When monoclinic Hf3ZrS8 (space group C2/m) is calculated with PBE+D3(BJ), the theoretical minimum direct energy gap is 0.853 eV. We ran PBE0@PBE on Sn2Ge3SiN8 (space group Pm) (+2% biaxial strain in the (001) plane) and found that its theoretical band gap is 3.0 eV. We ran RPBE on rock salt TiC (space group Fm-3m) and found that its electronic DOS in a window of about ±0.2 eV centered on the Fermi energy is 0.150 states/eV per atom and its mean Fermi velocity ⟨vF⟩ is 5.743 10⁵ m/s. When monoclinic Cd3Ga2SnO8 (space group Cm) (biaxially strained by +2.4% in the (001) plane) is calculated with SevenNet-0 (machine-learned potential), the volume is 14 Å^3/atom. When cubic MnCo (space group Pm-3m) is calculated with LDA, the volume is 11 Å^3/atom. We ran SevenNet-l3i5 (machine-learned potential) on tetragonal Mn2Sb (space group P4/nmm) (-2.4% biaxial strain in the (001) plane, other dimensions held) and found that its energy difference ΔE with respect to the unstrained lattice is 11.58 meV per atom and its avg. in-plane stress (+ = tension) is -4.874 GPa. When orthorhombic Li2MnNiO4 (space group Imma) is calculated with r²SCAN, the net magnetization is 0.1 μB per atom. We ran PBEsol0 on NaLiFe2F6 (space group Amm2) (spins alternating (100) planes) and found that its largest on-site spin moment is 3.734 μB. We ran SevenNet-0 (machine-learned potential) on Sc2GeSiO7 (space group Cm) (remark: without LO-TO splitting) and found that its highest phonon wavenumber at q = 0 (without LO–TO splitting) is 1040 cm⁻¹. We ran HSE06@PBE on InGa3Al2N6 (space group P-4m2) and found that its theoretical band gap is 2.5 eV. Experiment gives Cs2AgTaS4 (Fddd) a volume of 32.40 Å³/atom (diffraction). When Cs2AgTaS4 (space group Fddd) is calculated with GGA-PBEsol, the volume is 31 Å^3/atom. When cubic NiAl2 (space group Fm-3m) is calculated with EAM (force field) (remark: without LO-TO splitting), the highest phonon wavenumber at q = 0 (without LO–TO splitting) is 240 cm⁻¹. When hexagonal Ir2Ni2GeSi (space group P-6m2) is calculated with MACE-MPA-0 (machine-learned potential), the c44 is 68.36 GPa. When Be3ZnO4 (space group I-42m) (+1% biaxial strain in the (001) plane) is calculated with PBE0@PBE, the theoretical band gap is 7.0 eV. When ZrTiS4 (space group P-4m2) is calculated with SevenNet-l3i5 (machine-learned potential), the volume is 20 Å^3/atom. When tetragonal W2Se (space group P4/nmm) (using the Ta2Se cell parameters) is calculated with PBE+D3(BJ), the mean nearest-neighbor separation is 2.718 angstrom and the mean first-shell distance at the W site is 2.954 angstrom. We ran r²SCAN on cubic CuRh2O4 (space group Fd-3m) (remark: doubtful) and found that its electronic DOS in a window of about ±0.4 eV centered on the Fermi energy is 0.596 states/eV per atom and its spin polarization near EF is -44.16 %. Measurements on ZnSe0.5Te0.5 (alloy, F-43m) find a band gap of 2.3 eV. When trigonal Zn2SeTe (space group P3m1) is calculated with GGA-PBE, the theoretical minimum direct energy gap is 0.478 eV. When MgS (space group F-43m) (+1.5% uniaxial strain along [111], other dimensions held) is calculated with r²SCAN, the energy difference ΔE with respect to the unstrained lattice is 1.393 meV per atom and the axial stress under uniaxial loading (tensile positive) is 1.525 GPa. We ran PET-OMAD-S (machine-learned potential) on orthorhombic SnPbZrTiO6 (space group Imm2) (biaxially strained by -1.2% in the (001) plane) and found that its energy difference ΔE with respect to the unstrained lattice is 2.153 meV per atom and its avg. in-plane stress (+ = tension) is -1.962 GPa. When W2Mo2Se3Te5 (space group Pm) (+0.5% uniaxial strain along [010]) is calculated with PBE+D3(BJ), the first-shell Se bond distance (max.) is 2.670 angstrom and the strain averaged over the two transverse directions is -0.241 %. When orthorhombic TiSO5 (space group Pnma) (biaxially strained by +0.8% in the (100) plane) is calculated with GGA-PBE, the energy difference ΔE with respect to the unstrained lattice is 0.596 meV per atom and the avg. in-plane stress (+ = tension) is 1.197 GPa. When a 2D form of HfSeTe is calculated with HSE06, the electron affinity is 4.6 eV. We ran PBE+D3(BJ) on NbSbCl (space group R3m) and found that its ΔHf is -0.5 eV per atom.